DFT results

At the DFT (r2SCAN) level, rhombohedral Pb2SeTe (R-3m, No. 166) (-1% biaxial strain in the (0001) plane) shows a calculated E_g^dir of 0.856 eV. As measured, unstrained PbSe0.5Te0.5 (alloy, Fm-3m) has a band gap of 0.3 eV (300 K, optical gap).

According to PBE+D3(BJ), Nb3ReS4Se4 (P3m1) (-1% biaxial strain in the (0001) plane) has an atomic volume of 19.1 A^3/atom.